r²SCAN+rVV10 run on KSn4(PO4)3 in F-43c finished: average volume per atom = 16.1 Å3/atom; vs measured: KSn4(PO4)3 (R3c): volume 16.74 Å³/atom (293 K, diffraction)